Simulation summary

Y8GeAs3Te4 (R-3m, No. 166), substitutional S impurity at the Te site (site 1 of 2), 1 in 8 by PBEsol => density of states within about 0.4 eV of the Fermi level 0.318 states/eV per atom
zinc-blende ZnSe (F-43m), Hg substituting for Zn, 1 in 27 by DD-r2SCANH => calculated widest gap near the Fermi level 2.734 eV, calculated gap between filled and empty levels 2.734 eV; vs lab value: ZnSe (F-43m): band gap = 2.7 eV (p-type)
Co7Hf4Ge6 (Im-3m, No. 229), substitutional La impurity at the Hf site, 1 in 8 by PBEsol => density of states within about 0.4 eV of the Fermi level 0.505 states/eV per atom
Sn3HfS7Se (Cm, No. 8), neutral Se antisite on the S site (site 2 of 7), 24-atom cell by r2SCAN+D3(BJ) => mean outward shift of the defect site's first shell of neighbours 0.021 Å, largest shift of a host atom 0.103 Å
Hf2Co4Ga3 (C2/m), (010) surface, 4.3 Å film by HSE06 (remark: doubtful) => work function 4.0 eV
tetragonal strontium titanate, substitutional Bi impurity at the Sr site, 12.5% Bi by HSE06 => calculated widest gap near the Fermi level 3.506 eV, calculated gap between filled and empty levels 0.000 eV; vs lab value: undoped SrTiO3 (perovskite, I4/mcm): band gap = 3.22 eV (single crystal, 8 K, photoluminescence)
InVF3(010) surface (C2/m, No. 12), 8.0 Å film by vdW-DF (remark: doubtful: it includes the strain energy of another functional's geometry) => surface energy 0.5 J/m2
BiSn3Cu2Au2(11-20) surface (P3m1, No. 156), 10.7 Å film by r²SCAN => calculated band gap 0.0 eV
HgZn2S3 (Fdd2), (010) surface, 17.6 Å film by BEEF-vdW => ionization energy 6.2 eV
ZnAu2At4(101) surface (I-42m, No. 121), 17.1 Å film by HSEsol => electron affinity 4.1 eV
Zr3Nb2MoN6 (P-6m2), W substituting for Nb, 1 in 8 by r²SCAN => density of states within about 0.4 eV of the Fermi level 0.422 states/eV per atom
ordered Hg0.75Zn0.25Se (I-42m, No. 121) by PET-MAD-S 1.6 (machine-learned potential) => lowest optical phonon at the zone centre (negative if imaginary) 22.98 cm⁻¹
VTi7C4 (R3m, No. 160) by PBEsol => elastic constant C33 292.4 GPa, elastic constant C44 56.93 GPa, Poisson's ratio (Hill average) 0.291
NbMoVS6, two-dimensional (2D) nanosheet by LDA => work function 6.1 eV
NiCo4Fe5 (P4/m, No. 83) by HSE06 => density of states within about 0.2 eV of the Fermi level 0.261 states/eV per atom, spin polarisation near the Fermi level -11.50 %, largest spin moment on one atom 3.432 μB
Ti3Hf3GeSi2(10-10) surface (P-62m, No. 189), 18.1 Å film by vdW-DF2 (remark: doubtful: it includes the strain energy of another functional's geometry) => surface energy 2.1 J/m2
Cu2GdSi2(100) surface (I4/mmm, No. 139), 4.0 Å film by PBEsol => net magnetic moment 1.4 μB/atom
Pd9SrBa2 (C2/m, No. 12), neutral Pd vacancy (site 1 of 3), 36-atom cell, from the pure elements by PET-OMat-S (machine-learned potential) => formation energy 1.2 eV
MnNi5Zn6 (Immm), (001) surface, 11.3 Å film by HSE06 => work function 4.3 eV
tetradymite-type Sb2SeTe2, substitutional Y impurity at the Sb site, 1 in 14 by rVV10 => substitution energy -3.5 eV
Ru2BaO6(010) surface (Pbam, No. 55), 10.1 Å film by r²SCAN => surface energy 1.2 J/m2
PtNi8 (I4/mmm) by r²SCAN (remark: without LO-TO splitting) => highest zone-center phonon frequency 278 cm-1
TlBa2PCl2(11-20) surface (P-6m2, No. 187), 8.9 Å film by WC => electron affinity 2.4 eV
Ru2MnAs (P4/mmm, No. 123), neutral As antisite on the Ru site, 32-atom cell, from the pure elements by SevenNet-0 (machine-learned potential) => formation energy 0.8 eV